Calculations on Pb2SnTiO6 [P4/mmm] with HSE06 yield an onset energy of strong light absorption (abs. coeff. 10/μm) of 4.335 eV, an optical reflectance for 589 nm light of 18.23 %, an index of refraction at 589 nm of 2.490, an Im(ñ) at 589 nm of 0.000, an index of refraction at 193 nm of 2.496 and an Im(ñ) at 193 nm of 1.856.
With r²SCAN, we obtain for ordered Hf2.5Zr0.5Rh2 [#123] an average volume per atom of 18.1 Å³/atom.
Calculations on LiCdSeH [#166] with r²SCAN yield an average volume per atom of 19.0 Å³/atom.
Calculations on CaAgBi [#187] with PET-OMat-S (machine-learned potential) yield a softest optical mode frequency at q = 0 (negative if unstable) of -50.78 cm⁻¹.
With r²SCAN, we obtain for Ga2GeTe [#39] an energy difference ΔE with respect to the I-42d ordered configuration of 20.89 meV/atom.
With r²SCAN, we obtain for Nb4W5 [#139] (uniaxially strained by +2.4% along [110]) an average lateral strain of -0.810 %.
Calculations on LiZrPdAl [#215] with r²SCAN+rVV10 yield a density of electronic states g(E) within roughly 0.4 eV on either side of the Fermi level of 0.275 states/eV per atom.
Calculations on DyRu2BP [#63] with HISS yield a density of electronic states g(E) within roughly 0.2 eV on either side of the Fermi level of 0.324 states/eV per atom, a spin polarization P close to the Fermi level of -1.18 % and a maximum spin magnetic moment on a single atom of 5.017 μ_B.
With HSE06, we obtain for CuAgSb2Se4 [Pmn21] a calculated lowest direct bandgap of 1.323 eV.
Calculations on BaPbSn2O6 [#38] (-1% biaxial strain parallel to (001)) with PET-OMat-S (machine-learned potential) yield an average volume per atom of 14.4 Å³/atom.
With MS1, we obtain for Ti4AuAsP2 [#187] a density of electronic states g(E) within roughly 0.2 eV on either side of the Fermi level of 0.773 states/eV per atom.
Calculations on Cu2ZnSiS3Te [Amm2] (Cm order with 42% unlike pairs) with HSE06 (remark: doubtful: it includes the strain energy of another functional's geometry) yield an energy measured from that of the Cm ordering with an unlike-pair fraction of 50% of 11.18 meV/atom.
Calculations on Nb3Au [#223] (-3.6% biaxial strain parallel to (001)) with PBEsol+DMFT yield a highest long-lived on-site d-electron moment in the paramagnetic (PM) phase of 0.195 μ_B, a largest equal-time local magnetic moment of any d shell of 1.752 μ_B and a quasiparticle mass enhancement 1/Z of 1.151.
With HSE06, we obtain for K2RuH6 [#164] a calculated lowest direct bandgap of 1.659 eV and a median photon energy hν for optical transitions of 6.778 eV.
With PBEsol, we obtain for Mn4Pt2Pd2CoNi3 [#107] a ρ_calc of 11.42 g/cm3, a mean NN distance of 2.513 Å, a unit cell dimension a of 3.922 Å, a unit-cell parameter c of 20.00 Å and an average distance from the Pt site to its 13 nearest neighbors of 2.758 Å.
Calculations on Ca2USb2O10 [#12] with r²SCAN+D3(BJ) yield a calculated lowest direct bandgap of 2.551 eV.
In experiments on unstrained TiCrP (P-62m), the volume is 12.96 Å³/atom (diffraction). Calculations on TiCrP [#189] (+1.6% biaxial strain parallel to (0001)) with r²SCAN yield an average volume per atom of 12.9 Å³/atom.
With HISS, we obtain for Na3MnCl5 [#140] an average volume per atom of 24.4 Å³/atom.
Calculations on Sc4Au3Zn [P4/mmm] with r²SCAN yield a ΔH_f of -0.78 eV/atom.
Calculations on Ni7Sn [#187] (-3.6% biaxial strain parallel to (0001)) with PBEsol+SOC yield a net magnetization of 0.25 μB per atom.
Calculations on MnSO4 [Cmcm] with PBEsol+U yield a net magnetization of 0.83 μB per atom.
Calculations on chalcopyrite AgAlS2 [I-42d] (+1.5% shear strain between [110] and [001]) with GLLB-SC yield a conduction-band effective mass of 0.25 m_0.
With r²SCAN, we obtain for VNiPd [#59] a ρ_calc of 9.397 g/cm3, a mean NN distance of 2.510 Å, a unit cell dimension a of 3.648 Å, a cell parameter along the b axis of 7.954 Å, a unit-cell parameter c of 5.263 Å and an average distance from the V site to its 12 nearest neighbors of 2.618 Å.
Calculations on K2MgCl2I2 [#139] with MACE-MPA-0 (machine-learned potential) (remark: without LO-TO splitting) yield a highest optical phonon frequency at Γ of 226 cm⁻¹.